Simulation summary

Crystal & Space group & Case & Theory & Remark & Result & observed \\
\hline
LuZrRu2 & Fm-3m & - & PET-OMAD-S (machine-learned potential) & - & bulk modulus 160 GPa & - \\
HfCo2Cu & P4/mmm & - & rVV10 & - & magnetic moment 0.2 μB/atom & - \\
Na4BrCl3 & Amm2 & - & DFT-HSE06 & - & volume 33 Å³/atom & - \\
NiAs-type SnCu & P63/mmc & +2% biaxial strain in the (0001) plane & DFT-HSE06 & - & volume 19 Å³/atom & unstrained SnCu (P63/mmc): volume = 19.33 Å³/atom (diffraction) \\
Al$_{2}$Tl$_{2}$TeSe$_{3}$ & P3m1, #156 & - & DFT-r2SCAN & - & density of states within about 0.2 eV of the Fermi level 0.069 states/eV per atom & - \\
wurtzite magnesium selenide & P6$_{3}$mc, #186 & +1.5% biaxial strain in the (11-20) plane & DFT-r2SCAN & - & volume 27 Å³/atom & - \\
Mn$_{3}$Fe$_{5}$ & R32, #155 & - & DFT-HSE06 & doubtful: the cell and its end members may not have kept one structure & energy of mixing from Mn and Fe in the Pm-3n structure -588.6 meV/atom & - \\
SrPtPdZn & R3m & - & BEEF-vdW & - & formation energy -0.7 eV/atom & - \\
Ti$_{2}$Pt$_{2}$SnSi & P$\bar{4}$m2, #115 & - & DFT-r2SCAN & - & volume 18 Å³/atom & - \\
ZnAlSbS & R3m, #160 & - & DFT-PBEsol & - & volume 24 Å³/atom & - \\
TaRh$_{2}$Zn & Pmmm, #47 & - & optB86b-vdW & - & formation energy -0.5 eV/atom & - \\
Cs2Ca2SbBi & P4mm & - & DFT-r2SCAN & - & formation energy -1.0 eV/atom & - \\
SnReS4 & R3m & - & HSE06+D3(BJ) & - & calculated band gap 0.0 eV & - \\
Rb2CdF2I2 & I4/mmm & -1.5% biaxial strain in the (001) plane & DFT-r2SCAN & - & volume 28 Å³/atom & - \\
AgCuIn$_{2}$S$_{4}$ & I$\bar{4}$, #82 & - & DFT-r2SCAN & - & volume 23 Å³/atom & - \\
Hg4S2SeTe & I-4 & - & DFT (LDA) & - & volume 28 Å³/atom & - \\
LiMn3S4F2 & P-3m1 & +2% uniaxial strain along [11-20], other dimensions held & r2SCAN+rVV10 & - & density of states within about 0.2 eV of the Fermi level 0.264 states/eV per atom; spin polarisation near the Fermi level 97.02 %; largest spin moment on one atom 4.158 μB; energy relative to the unstrained cell 2.298 meV/atom; uniaxial stress, positive in tension 2.291 GPa & - \\
BaScAu2Ga2 & P-3m1 & - & r2SCAN+SOC & - & calculated band gap 0.0 eV & - \\
YRuCoB2 & I-4m2 & - & DFT-r2SCAN & - & density of states within about 0.4 eV of the Fermi level 0.370 states/eV per atom; highest zone-centre vibration of the computed cell 726.2 cm⁻¹ & - \\
ZnSnAs2 & R3m & - & OFR2 & - & volume 25 Å³/atom & ZnSnAs2 (I-42d): volume = 25.04 Å³/atom (diffraction) \\
Ti2Al & P-62m & - & DFT-r2SCAN & - & density of states within about 0.2 eV of the Fermi level 0.583 states/eV per atom & - \\
In$_{2}$Ga$_{2}$PSb$_{3}$ & P3m1, #156 & +0.8% uniaxial strain along [0001] & PET-OMAD-S (machine-learned potential) & - & volume 29 Å³/atom & - \\
CdSnPAs & I2$_{1}$2$_{1}$2$_{1}$, #24 & +2% biaxial strain in the (100) plane & DFT-r2SCAN & - & lattice constant a 5.860 Å; lattice constant b 6.183 Å; lattice constant c 12.06 Å; density 5.121 g/cm³; mean distance to the nearest neighbour 2.582 Å; shortest distance from P to its first shell of neighbours 2.553 Å & - \\
AuGeAs$_{2}$ & C2/m, #12 & -0.75% biaxial strain in the (010) plane & DFT-PBEsol & - & lattice constant a 11.13 Å; lattice constant b 3.720 Å; lattice constant c 3.970 Å; density 8.981 g/cm³; mean distance to the nearest neighbour 2.554 Å; shortest distance from Ge to its first shell of neighbours 2.720 Å & - \\